DFT results

According to LDA, the (100) surface of In2Ga2S5Se (C2) (9.3 Å film) (remark: doubtful: it includes the strain energy of another functional's geometry) has a surface energy of 0.2 J/m2.

According to HSE06, the (1 1 0) face of Ti$_4$NbCN$_4$ (I4/mmm, No. 139) (8.5 Å film) has a work function of 2.8 eV.

According to HSE06, Pd substituting for Au (site 2 of 4) in Au9AgIn2 (P4/mmm) (1 in 18) (remark: doubtful: it includes the strain energy of another functional's geometry) has a substitution energy of -1.0 eV.

According to HSE06, the (1 0 0) face of niobium vanadium oxide NbVO$_5$ (P4/nmm, No. 129) (13.5 Å film) has a calculated band gap of 3.4 eV.

At the r2SCAN level, a neutral Al vacancy defect (site 1 of 2) in barium aluminum sulfide (P4/nbm, No. 125) (28-atom cell) shows a net spin moment of the cell of 1 μB and a largest spin moment on one atom of 0.308 μB.

According to r²SCAN+SOC, Y4CNSe2 (P2/m) has a density of states within about 0.4 eV of the Fermi level of 0.247 states/eV per atom.

According to TM, the barium palladium germanide BaPdGe$_3$ (I4mm, No. 107) has a density of states within about 0.2 eV of the Fermi level of 0.381 states/eV per atom.

According to r2SCAN, neutral antisite Sb on the Cd sublattice in barium calcium cadmium antimonide BaCaCdSb$_2$ (Cmc2$_1$, No. 36) (30-atom cell, from the pure elements) has a defect formation energy of 1.8 eV.

According to PBEsol, the (1 1 0) face of potassium sodium zinc fluoride K$_2$NaZnF$_6$ (Fm$\bar{3}$m, No. 225) (5.9 Å film) has a surface energy of 0.4 J/m2.

At the HSE06 level, Hg2Zn3Te5 (Cm) shows a shortest distance between two atoms of 2.652 Å.

According to PBEsol, a Ni-on-Cu substitution in strontium copper oxide SrCu$_2$O$_3$ (Cmmm, No. 65) (1 in 12) has a density of states within about 0.4 eV of the Fermi level of 0.420 states/eV per atom, a spin polarisation near the Fermi level of -4.86 %, a net spin moment of the cell of 0.214 μB and a largest spin moment on one atom of 0.134 μB.

According to vdW-DF-cx, a C-on-N substitution in lanthanum nitride LaN$_2$ (I4/mmm, No. 139) (6.25% C) has a density of states within about 0.4 eV of the Fermi level of 0.552 states/eV per atom.

At the HISS level, the (1 1 0) face of intermetallic Ru$_2$Co$_2$CuAl$_5$ (P4/mmm, No. 123) (8.4 Å film) shows a calculated band gap of 0.0 eV.

According to PBEsol, a (010) film of intermetallic Co$_5$NiGa$_6$ (about 12 Å thick ({110} on the underlying cubic axes), with Fe for the outermost Co) has a mean distance to the nearest neighbour of 2.446 Å, a height between the outermost atoms of 10.53 Å and a distance from a replaced site to the nearest atom of the rest of the film of 2.419 Å.

At the MGGAC level, Au2GeSb (Pmmn) shows a density of states within about 0.2 eV of the Fermi level of 0.387 states/eV per atom.

According to r²SCAN+SOC, an In-on-Ta substitution in TaRe$_3$S$_4$Te$_4$ (R3m, No. 160) (1 in 4) has a density of states within about 0.4 eV of the Fermi level of 0.374 states/eV per atom.

According to HSE06, SrH$_2$PbO$_2$Br$_2$ (Cm, No. 8) has a volume of 20 Å³/atom.

At the HSE06 level, a neutral N vacancy defect (next to 2 Mo and 3 Zr) in zirconium molybdenum nitride ZrMoN$_2$ (P$\bar{6}$m2, No. 187) (32-atom cell) shows a density of states within about 0.4 eV of the Fermi level of 0.330 states/eV per atom.

According to vdW-DF3-opt2, the (10$\bar{1}$0) face of intermetallic Ti$_2$RuAl$_3$ (P6$_3$/mmc, No. 194) (4.4 Å film) has a work function of 4.0 eV.

At the HSE06 level, a Se-on-Te substitution (site 1 of 2) in Sc$_4$SbTe$_3$ (C2/m, No. 12) (1 in 18) shows a density of states within about 0.4 eV of the Fermi level of 0.491 states/eV per atom.

At the LDA level, a P-on-N substitution (6-fold site) in magnesium manganese nitride Mg$_3$MnN$_3$ (Cmcm, No. 63) (1 in 12) shows a calculated gap between filled and empty levels of 0.000 eV.

At the r²SCAN-L level, a neutral In-on-Ni antisite (next to 8 Ni and 4 V) in VNi6In (P4/mmm) (32-atom cell) shows a density of states within about 0.4 eV of the Fermi level of 0.819 states/eV per atom.

According to HSE06, the strontium nickel tin silicide SrNiSnSi (Pm, No. 6) has a volume of 21 Å³/atom.

According to LDA, an In-on-Cd substitution in cadmium zinc selenide Cd$_3$Zn$_4$Se$_7$ (R3, No. 146) (1 in 6) (remark: doubtful: it includes the strain energy of another functional's geometry) has a substitution energy of 1.0 eV.

According to PBEsol, the (10$\bar{1}$1) face of tantalum germanide Ta$_{10}$Ge$_7$ (P$\bar{3}$1m, No. 162) (8.4 Å film) has a calculated band gap of 0.0 eV.

At the MS-B86bl level, Nb substituting for Co in L12 TaCo3 (Pm-3m) (1 in 24) (remark: doubtful: it includes the strain energy of another functional's geometry) shows a substitution energy of 1.6 eV.

At the HSE06 level, intermetallic NiPd$_2$Sn$_4$ (P1, No. 1) shows a density of states within about 0.4 eV of the Fermi level of 0.325 states/eV per atom.

According to r2SCAN, indium orthovanadate (I4$_1$/a, No. 88) has a volume of 11 Å³/atom. When InVO4 (Cmcm) is measured, the volume is 13.53 Å³/atom (diffraction).

At the r²SCAN+rVV10 level, the titanium cobalt germanide TiCo$_4$Ge$_6$ (I$\bar{4}$2m, No. 121) (remark: doubtful: it includes the strain energy of another functional's geometry) shows an energy of formation of -0.1 eV/atom.

At the rev-vdW-DF2 level, the scandium aluminum indium selenide Sc$_2$AlInSe$_6$ (Cm, No. 8) (remark: doubtful: the cell and its end members may not have kept one structure) shows an energy of mixing from ScInSe3 and ScAlSe3 in the Cmc21 structure of 7.217 meV/atom.

At the optB88-vdW level, a (110) film of intermetallic Zr$_3$Ag$_5$ (about 7 Å thick, with Au for the outermost Ag) shows a work function of 4.0 eV.

At the PBEsol+SOC level, intermetallic Au$_2$Zn$_2$In (P4/mbm, No. 127) shows a density of states within about 0.2 eV of the Fermi level of 0.289 states/eV per atom.